DFT results

## C40 TaSi2 (P6422)
r2SCAN results
compression modulus: 196 GPa
lab value: bulk modulus = 192.5 GPa (295 K, resonant ultrasound spectroscopy)

## Zr5Pb3S (P63/mcm)
r2SCAN results
compression modulus: 114 GPa

## monoclinic V5Al2 (C2/m)
r2SCAN results
compression modulus: 133 GPa

## CaGe3 (I4/mmm)
r2SCAN results
compression modulus: 55 GPa

## orthorhombic perovskite SrPbO3
PBEsol results
compression modulus: 119 GPa

## TiVB4 (P6/mmm)
r2SCAN results
compression modulus: 277 GPa

## orthorhombic CdInCrS4 (Imma)
r2SCAN+rVV10 results
compression modulus: 82 GPa

## merwinite (Ca3MgSi2O8)
r2SCAN results
compression modulus: 111 GPa

## triclinic Ga15Sn8IrO32 (P1)
r2SCAN results
compression modulus: 62 GPa

## monoclinic Zr2PtSi2 (C2/m)
r2SCAN results
compression modulus: 170 GPa

## monoclinic Pb2Cu(BO3)2 (P21/c)
r2SCAN results
compression modulus: 60 GPa

## Mg2ZrN2 (P-3m1)
r2SCAN+rVV10 results
compression modulus: 121 GPa

## hexagonal Co5Ni (P-62m)
r2SCAN results
compression modulus: 229 GPa

## Zr3Ga2 (P4/mbm)
r2SCAN results
compression modulus: 116 GPa

## orthorhombic K2MnAs2 (Ibam)
r2SCAN results
compression modulus: 22 GPa

## rhombohedral Mn4Co3 (R-3)
r2SCAN results
compression modulus: 169 GPa